1. Mo1 Si4 W3 Zr4 (C2/m): PET-MAD-S 1.6 (machine-learned potential) θ<sub>D</sub> from the mean sound velocity 370.0 K
2. Ga2 Te5 (I4/m): HSE06 computed largest energy gap near the Fermi level 1.350 eV, computed HOMO-LUMO gap 1.350 eV [expt.: Ga2 Te5 (I4/m): smallest direct gap = 1.36 eV (film, optical absorption corrected for scattering)]
3. Mo1 Se6 Ta1 W1 (Cm), freestanding sheet, 2 monolayers: r2SCAN+D3(BJ) near-Fermi-level density of states (DOS, window half-width ≈ 0.2 eV) 0.404 states/eV per atom
4. ScAl3N4 (P3m1): revTPSS computed largest energy gap near the Fermi level 2.785 eV, computed HOMO-LUMO gap 2.785 eV
5. Al8 Mn4 Y1 (I4/mmm), Mn-site Fe, 25% Fe doping: r2SCAN a 8.803 Å, cell length c 5.137 Å, change in average atomic volume 6.527 %
6. As2 Ca1 Hg1 Sr1 (Cmc2<sub>1</sub>), (110) surface plane, 12.7 Å thin film: HSE12s electron affinity χ 2.3 eV
7. K2 Mg1 Sn1 Te4 (I-42m): revTPSS hole conductivity effective mass (directional harmonic mean) 0.639 m0
8. Co3 Fe1 Ga2 (P-3m1), Fe-site Mn, 25% Mn doping: PBEsol a 3.991 Å, cell length c 9.813 Å, mean dopant-site bond length (CN = 8) 2.453 Å, change in average atomic volume 0.046 %
9. N7 Ta3 W4 (P-6m2), W-site Sn (site 1 of 2), 8.33% Sn doping: HSE06 near-Fermi-level density of states (DOS, window half-width ≈ 0.4 eV) 0.240 states/eV per atom
10. Hf3 Te2 (I4/mmm), Hf-site Ta (13-fold site), 1 out of 15: rVV10 near-Fermi-level density of states (DOS, window half-width ≈ 0.4 eV) 0.609 states/eV per atom
11. Ag2 S2 Se1 Sn1 (Cmc2<sub>1</sub>), (100) surface plane, 18.3 Å thin film: HSE06 electron affinity χ 4.3 eV
12. D019 WIr3 (P63/mmc), Ru substituting for W, 1 in 6: PET-OMat-S (machine-learned potential) substitution energy 1.8 eV